GGA-PBEsol run on Y3ScO6 (R3), -0.8% uniaxial strain along [0001] finished: energy relative to the unstrained cell = 0.384 meV/atom, uniaxial stress, positive in tension = -1.136 GPa
HSE run on AlGa₄AsP₄ (Imm2, orthorhombic), shear strain of +6.75% between the [100] and [010] directions finished: calculated band gap = 1.79 eV
GGA-PBEsol run on Ag₃Ni (P4/nmm, tetragonal) finished: calculated band gap = 0.00 eV
HSE06+D3 run on TiZr₂S₃Se₃ (R3, rhombohedral), +1% strain along [11-20], no Poisson relaxation finished: mean distance to the nearest neighbour = 2.505 Å, shortest distance from S to its first shell of neighbours = 2.447 Å, longest distance from S to its first shell of neighbours = 2.543 Å
r²SCAN run on Wadsley–Roth WNb₁₂O₃₃, -0.5% equibiaxial strain in (100) finished: volume = 13.8 Å³/atom
PET-OMAD-S (machine-learned potential) run on stannite-type ZnCu₂GeSe₄, [110] axis strained uniaxially by +3% finished: energy relative to the unstrained cell = 4.249 meV/atom, uniaxial stress, positive in tension = 2.150 GPa
MACE-MPA-0 (machine-learned potential) run on TiTa3C3Si (R3m) finished: volume = 12.3 Å³/atom
GGA-PBEsol run on Cu5AuSn2 (Amm2), -2.25% biaxial strain in the (001) plane finished: volume = 14.6 Å³/atom
GGA-PBEsol run on Y2PdZn (P4/mmm) finished: energy of formation = -0.62 eV/atom
MS-PBEl run on Co₅Y₂Sb₂ (P4/mmm, tetragonal) finished: net moment = 0.59 μB/atom
M06 run on CO₂ (P6₂22, hexagonal) finished: calculated smallest direct gap = 9.726 eV
RPA@PBEsol run on TaPd (P4/nmm) (remark: doubtful: it includes the strain energy of another functional's geometry) finished: energy of formation = -0.41 eV/atom
PET-OMat-S (machine-learned potential) run on Cu₃Ag₅ (Amm2, orthorhombic) finished: energy of formation = 0.06 eV/atom
MS1 run on SrSO (Imm2, orthorhombic) finished: energy of formation = -1.88 eV/atom
r2SCAN+rVV10 run on Y2Cu4As5 (I4/mmm) finished: calculated band gap = 0.00 eV
MACE-MPA-0+D3(BJ) (machine-learned potential) run on Mg₄CsSbP₂ (P4/mmm, tetragonal) (remark: without LO-TO splitting) finished: top optical phonon = 320 cm-1
LAK run on Pd₂Si (P-62m, hexagonal), [11-20] axis strained uniaxially by +0.75% finished: calculated band gap = 0.00 eV; vs measured: unstrained Pd2Si (P-62m): band gap 0 eV (a metal, no gap)
GGA-PBEsol run on CuAg₂OsO₄ (P2/m, monoclinic) finished: volume = 12.5 Å³/atom
r²SCAN run on GaCu₂Ba (R-3m, rhombohedral) finished: lattice constant a = 4.284 Å, lattice constant c = 16.98 Å, density = 6.168 g/cm³, mean distance to the nearest neighbour = 2.657 Å
HSE run on GaNb₂C MAX phase (P6₃/mmc, hexagonal) finished: density of states within about 0.2 eV of the Fermi level = 0.339 states/eV per atom
PBE+U run on Sr5MoCr4O15 (P1) finished: energy of formation = -2.69 eV/atom
MACE-MPA-0+D3(BJ) (machine-learned potential) run on CBr₂Se₄ (Pna2₁, orthorhombic), pressure: 0.5 GPa (remark: doubtful: it relaxed to a cell whose proportions differ from the given one's by over 8%) finished: volume = 28.0 Å³/atom; vs measured: CBr2Se4 (Pna21) at ambient pressure: volume 26.82 Å³/atom (diffraction)
MACE-MPA-0 (machine-learned potential) run on PbGeTe₆ (P4/mmm, tetragonal) finished: energy of formation = -0.09 eV/atom
SevenNet-0 (machine-learned potential) run on Mn₇Pt (P-6m2, hexagonal) finished: energy of formation = -0.02 eV/atom
HSE run on KYO2 (P63/mmc), at 10 GPa finished: calculated band gap = 5.78 eV
DD-r2SCANH run on Ag₂ScNaCl₆ (R3, rhombohedral), pressure: 1.5 GPa finished: calculated smallest direct gap = 5.757 eV
HSE run on Pb3O4 (Pbam), at 3 GPa finished: mean electron mass = 0.46 m_e
r²SCAN run on Sn₄RhIr (P4/mmm, tetragonal) finished: lattice constant a = 4.502 Å, lattice constant c = 6.352 Å, density = 9.930 g/cm³, mean distance to the nearest neighbour = 2.753 Å
GGA-PBEsol run on Rh₇Au (Fm-3m, cubic), [110] axis strained uniaxially by +1.2% finished: density of states within about 0.2 eV of the Fermi level = 1.635 states/eV per atom, energy relative to the unstrained cell = 2.168 meV/atom, uniaxial stress, positive in tension = 4.029 GPa
r²SCAN run on Fe2NiAlC (P4/mmm) (remark: doubtful) finished: elastic constant C44 = 76.63 GPa, orbital moment of the most magnetic element = 0.030 μB, Poisson's ratio (Hill average) = 0.306, longitudinal speed of sound in a polycrystal = 6.704 km/s, transverse speed of sound in a polycrystal = 3.543 km/s, elastic Debye temperature = 533.9 K
HSE run on AuCr₂Se₄ (Fd-3m, cubic) finished: density of states within about 0.4 eV of the Fermi level = 0.269 states/eV per atom, spin polarisation near the Fermi level = 26.01 %, largest spin moment on one atom = 3.150 μB
HSE06+D3(BJ) run on CTe₂ (P4₂/mnm, tetragonal) finished: calculated smallest direct gap = 1.875 eV